Computed values

According to LDA, monoclinic CrCuTe<sub>4</sub> in #10 has a net moment of 0.43 μB per atom. At the LDA level, trigonal GeSi<sub>5</sub> in #156 shows a volume of 20.2 Å³ per atom. According to LDA, tetragonal FeGe<sub>2</sub> in #140 (uniaxially strained by -2.4% along [001]) has a net moment of 0.36 μB per atom. According to HSEsol, tetragonal ScInAl<sub>2</sub>N<sub>4</sub> in #115 (+2.4% (001) biaxial strain) has a computed smallest direct gap of 3.157 eV. According to r²SCAN, cubic VRu<sub>2</sub>Si in #225 (at 7.5 GPa) (remark: not the ground state) has a lattice constant a of 5.849 Å, a density of 9.334 g/cm³ and a mean distance to the nearest neighbour of 2.533 Å. At the SevenNet-0 (machine-learned potential) level, cubic Cu<sub>2</sub>O in #224 shows a volume of 13.1 Å³ per atom. Experiment gives it a volume of 12.96 Å³/atom (diffraction). At the rev-vdW-DF2 level, monoclinic Sr<sub>2</sub>Ag<sub>3</sub>In in #8 shows a density of states within about 0.2 eV of the Fermi level of 0.596 states/eV per atom. At the r2SCAN-L level, tetragonal Ag<sub>2</sub>AlBSe<sub>4</sub> in #82 shows a hole mass (harmonic mean over directions) of 0.818 m_e. At the PET-MAD-S 1.6 (machine-learned potential) level, L12 Pt<sub>3</sub>Ga shows an energy of formation of -0.47 eV per atom. Experimentally, it has a formation enthalpy of -165 kJ/mol (powder, direct synthesis calorimetry at 1373 K). At the HSE level, rhombohedral Sc<sub>6</sub>WO<sub>12</sub> in #148 (fixed Ti<sub>6</sub>WO<sub>12</sub> cell) shows a computed smallest direct gap of 4.758 eV. According to PET-MAD-S 1.6 (machine-learned potential), LiAlSe2 in P-4m2 (remark: without LO-TO splitting) has a top optical phonon of 436 cm⁻¹. At the PET-OMat-S (machine-learned potential) level, tetragonal Cs<sub>2</sub>ZnSiTe<sub>4</sub> in #121 shows an elastic constant C44 of 4.63 GPa, a Poisson's ratio (Hill average) of 0.280, a longitudinal speed of sound in a polycrystal of 2.355 km/s, a transverse speed of sound in a polycrystal of 1.301 km/s and an elastic Debye temperature of 127.6 K. According to optB88-vdW, tetragonal AgGa<sub>3</sub>As<sub>2</sub>Te<sub>2</sub> in #115 has a volume of 28.1 Å³ per atom. At the r2SCAN+rVV10 level, orthorhombic Co<sub>2</sub>N in #58 (+1.8% shear deformation between [001] and [100]) shows a density of states within about 0.2 eV of the Fermi level of 0.784 states/eV per atom, an energy relative to the unstrained cell of 1.076 meV/atom and a shear stress of 2.172 GPa. At the AM05 level, monoclinic Cu<sub>2</sub>Ga<sub>2</sub>SSe<sub>3</sub> in #5 shows a hole mass (harmonic mean over directions) of 0.173 m_e. According to r²SCAN, Li2AgAl in F-43m has a volume of 15.4 Å³ per atom. As measured, it has a volume of 16.00 Å³/atom (diffraction).